Calculated properties

tetragonal LaRu<sub>2</sub>P<sub>2</sub> (space group I4/mmm, no. 139), in the unit cell of LaNi<sub>2</sub>P<sub>2</sub> by DFT (PBEsol) -> average DOS within approximately ±0.2 eV of the Fermi level 0.449 states/eV per atom, Drude ħω_p (rms average over x, y and z) 4.220 eV, in-plane Drude plasma frequency 3.620 eV, bare c-axis plasma frequency ω<sub>p</sub>,c 5.218 eV, ⟨ρλ⟩ (orientational average) 14.24 10⁻¹⁶ Ω m², ρ<sub>0λ</sub> within the basal plane 17.47 10⁻¹⁶ Ω m²
orthorhombic In<sub>2</sub>AlAs<sub>2</sub>Sb (space group Imm2, no. 44), ε<sub>biax</sub> = -1.2% in the (010) plane by DFT (PBEsol) -> distance from antimony to the furthest atom in its first coordination sphere 2.758 Å, strain component in the direction normal to (010) 0.908 %
orthorhombic ordered In<sub>0.5</sub>Al<sub>0.5</sub>As<sub>0.5</sub>P<sub>0.5</sub> (space group Pmn2<sub>1</sub>, no. 31), in the unit cell of InGaAsP by DFT (PBEsol) -> mean nearest-neighbor separation 2.426 Å, ⟨d<sub>NN</sub>⟩ (Al site, 4-fold coordination) 2.438 Å
rhombohedral Na<sub>2</sub>Sr<sub>6</sub>BiSbO<sub>12</sub> (space group R-3, no. 148) by PBE+D3 (remark: doubtful: it includes the strain energy of another functional's geometry) -> E<sub>f</sub> -2.47 eV per atom
Ho4Mn3Sb2Bi6 (space group P-4m2) by DFT (PBE) -> E<sub>f</sub> -0.33 eV per atom
HfSeTe (space group P-3m1) by DFT (PBE) (remark: doubtful: it includes the strain energy of another functional's geometry) -> E<sub>f</sub> -0.97 eV per atom
tetragonal SrPbTi<sub>2</sub>O<sub>6</sub> (space group P4/mmm, no. 123), ε<sub>biax</sub> = +0.75% in the (001) plane by DFT (PBE) -> strain energy per atom 1.295 meV per atom, mean in-plane stress (negative in compression) 2.374 GPa
tetragonal ordered In<sub>0.25</sub>Ga<sub>0.25</sub>Al<sub>0.5</sub>P (space group P-42m, no. 111), uniaxial strain ε = -3.6% along [001] by GW (G0W0 from PBE) -> calculated direct gap E<sub>g</sub>,dir 2.115 eV
rhombohedral ordered InP<sub>0.5</sub>Sb<sub>0.5</sub> (space group R-3m, no. 166) by PET-OMat-S (machine-learned potential) -> elastic stiffness constant C<sub>44</sub> 22.89 GPa, Poisson's ratio (Voigt–Reuss–Hill average) 0.335, v<sub>L</sub> (polycrystal) 3.441 km/s, isotropic aggregate V<sub>S</sub> 1.716 km/s, θ<sub>D</sub>^el 195.7 K
hexagonal LuAuGe (space group P6<sub>3</sub>mc, no. 186), uniaxial strain ε = +1% along [0001] by DFT (PBE) -> volume 20.6 Å³/atom; vs lab value: unstrained LuAuGe (P63mc): volume = 19.68 Å³/atom (diffraction)
orthorhombic VW<sub>2</sub>N<sub>3</sub> (space group Amm2, no. 38) by DFT (PBE) -> average DOS within approximately ±0.2 eV of the Fermi level 0.516 states/eV per atom
cubic ordered LiGa<sub>0.5</sub>Al<sub>0.5</sub>Ge (space group F-43m, no. 216) by DFT (r2SCAN) -> calculated energy band gap 0.21 eV
tetragonal K<sub>2</sub>HfMoO<sub>6</sub> (space group P4/mmm, no. 123) by DFT (PBEsol) -> E<sub>f</sub> -2.50 eV per atom
ordered Sn<sub>0.5</sub>Ge<sub>0.5</sub>SSe, freestanding sheet by HSEsol -> calculated energy band gap 0.86 eV
orthorhombic TaWSe<sub>4</sub> (space group Pmmn, no. 59), ε = +2% along [001], all other strain components zero by DFT-LDA (remark: doubtful) -> average DOS within approximately ±0.4 eV of the Fermi level 0.462 states/eV per atom
monoclinic ZrTa<sub>5</sub>C<sub>6</sub> (space group P2/m, no. 10), ε<sub>biax</sub> = -3% in the (001) plane by PET-OMAD-S (machine-learned potential) -> volume 10.8 Å³/atom
anatase-type zirconium(IV) oxide (space group I4<sub>1</sub>/amd, no. 141), ε = +1% along [001], all other strain components zero by HSE06@PBE -> calculated energy band gap 5.91 eV; vs lab value: ZrO2 (phase not stated): band gap = 5.8 eV (gate oxide)
rhombohedral ordered Ge<sub>0.5</sub>Sn<sub>0.5</sub>Se<sub>0.5</sub>Te<sub>0.5</sub> (space group R3m, no. 160) by DFT-LDA (remark: doubtful) -> directional harmonic mean hole mass ⟨1/m<sub>h</sub>*⟩⁻¹ 0.189 mₑ
BaPbZr2O6 (space group P4/mmm), -3% uniaxial strain along [110] by DFT (PBEsol) -> cell length a 4.133 Å, unit-cell edge length c 8.372 Å, density ρ 7.240 g/cm3, mean nearest-neighbor separation 2.230 Å, shortest Pb–neighbor distance in the first coordination shell 2.859 Å, distance from lead to the furthest atom in its first coordination sphere 2.985 Å
trigonal tellurium by DFT-LDA -> lowest Γ-point phonon frequency excluding acoustic modes (imaginary reported as negative) 79.72 cm-1
rhombohedral CsInCl<sub>4</sub> (space group R-3m, no. 166) by SevenNet-l3i5 (machine-learned potential) -> E<sub>f</sub> -1.31 eV per atom
tetragonal Hf<sub>3</sub>VCN<sub>3</sub> (space group I4mm, no. 107), ε<sub>biax</sub> = -1% in the (001) plane by PET-OMat-S (machine-learned potential) -> strain energy per atom 4.107 meV per atom, mean in-plane stress (negative in compression) -5.900 GPa
orthorhombic BaPb (space group Cmcm, no. 63), ε<sub>biax</sub> = +1.6% in the (001) plane by DFT (PBEsol) -> volume 41.2 Å³/atom
tetragonal Sr<sub>4</sub>V<sub>3</sub>O<sub>10</sub> (space group I4/mmm, no. 139), ε<sub>biax</sub> = -1% in the (001) plane by DFT (PBE) -> net magnetization 0.04 μB per atom